Calculated properties

In experiments on TlNO3 (Pnma), the volume is 15.61 Å³/atom (300 K, diffraction). rMS-RPBEl predicts that thallium mononitrate (space group #160) has a mean atomic volume of 21 Å³/atom.
rVV10 predicts that TaO2At (space group #63) has a mean atomic volume of 20 Å³/atom.
HSE06 predicts that CaTiPt2In (space group #119) has a mean atomic volume of 21 Å³/atom.
Experiment gives ZnTe (P63mc) at ambient pressure a volume of 27.59 Å³/atom (diffraction). LDA predicts that hexagonal zinc telluride (space group #186) (at 1 GPa) has a mean atomic volume of 26 Å³/atom.
PBEsol predicts that Mg2Zn2SSe3 (space group #156) (-1% uniaxial strain along [11-20]) has a mean atomic volume of 23 Å³/atom.
MS2 gives YTeBr (space group #129) a mean atomic volume of 27 Å³/atom.
r2SCAN+D3(BJ) gives LiTeO3F (space group C2/m) a mean atomic volume of 14 Å³/atom.
Experimentally, unstrained ZnIn2Se4 (I-4) has a volume of 26.60 Å³/atom (diffraction). optB88-vdW+U predicts that zinc indium selenide (space group #111) (-1% biaxial strain in the (001) plane) has a mean atomic volume of 27 Å³/atom.
PBEsol predicts that SrBeSbH (space group P3m1) (-3% uniaxial strain along [0001]) has a mean atomic volume of 18 Å³/atom.
r2SCAN+SOC predicts that Ti4C2AsSe (space group #187) has a mean atomic volume of 13 Å³/atom.
r2SCAN+SOC gives Ga2Al2AsBi3 (space group #156) a mean atomic volume of 30 Å³/atom.
r2SCAN predicts that Ca3S2Se (space group #164) has a mean atomic volume of 24 Å³/atom.
WC gives B2NP (space group R3m) a mean atomic volume of 9 Å³/atom.
PBEsol predicts that MgScPtRh (space group F-43m) has a mean atomic volume of 16 Å³/atom.
r2SCAN+D3(BJ) predicts that WVGe (space group P4/nmm) has a mean atomic volume of 14 Å³/atom.
r2SCAN predicts that RbRhS2 (space group #160) has a mean atomic volume of 21 Å³/atom.